Within PBEsol, TiWAl6 (P4/mmm) (remark: without LO-TO splitting) is found to have an ω_max(Γ) of 374 cm^-1.
cubic GaN (+3% biaxial strain in the (001) plane) was studied in r2SCAN (remark: without LO-TO splitting), where its ω_max(Γ) equals 528 cm^-1. Experiment gives unstrained GaN (F-43m) a highest zone-centre phonon of 552 cm⁻¹.
CoMoSi (F-43m, #216) was studied in PBEsol, where its D(E) averaged from about 0.2 eV below to about 0.2 eV above EF equals 1.538 states/eV per atom, its mean Fermi velocity ⟨vF⟩ equals 1.774 10⁵ m/s and its max. atomic spin moment ms equals 0.000 Bohr magnetons.
Within LDA, FeMnPdPt (Cmmm, #65) is found to have a D(E) averaged from about 0.2 eV below to about 0.2 eV above EF of 1.064 states/eV per atom, a spin polarisation in the vicinity of the Fermi level of -36.98 % and a max. atomic spin moment ms of 3.418 Bohr magnetons.
MoTe4W (C2/m, #12) was studied in TASK (remark: doubtful), where its hole effective mass mh* harmonically averaged over directions equals 0.592 m₀.
La2Pd3Pt3 (P-4m2, #115) was studied in PET-OMAD-S (machine-learned potential), where its min. optical phonon freq. at Γ (imag. as negative) equals 28.83 cm^-1.
NbReSe8W2 (P3m1, #156) (+4.5% shear strain between [11-20] and [1-100]) was studied in LDA, where its magnetic moment equals 0.00 μ_B/atom.
Hf5S3Se7 (P3m1, #156) was studied in r²SCAN+rVV10, where its hole effective mass mh* harmonically averaged over directions equals 0.293 m₀.
F3Li2Na (P2/m, #10) was studied in PET-MAD-S 1.6 (machine-learned potential), where its Hill-averaged shear modulus GH equals 39.50 GPa and its aggregate Young's modulus Y (VRH) equals 98.07 GPa.
HfO8Zr3 (P-42m, #111) was studied in PBE0@PBE, where its calculated lowest direct band-gap energy E_dir equals 6.987 eV.
rutile-type CoF2 (-4.5% biaxial strain in the (001) plane) was studied in PBEsol, where its atomic volume equals 10.9 Å³/atom. Experimentally, unstrained CoF2 (P42/mnm) has a volume of 11.69 Å³/atom (diffraction).
Within PBEsol, a sheet of WSe2 is found to have a calculated lowest direct band-gap energy E_dir of 1.696 eV.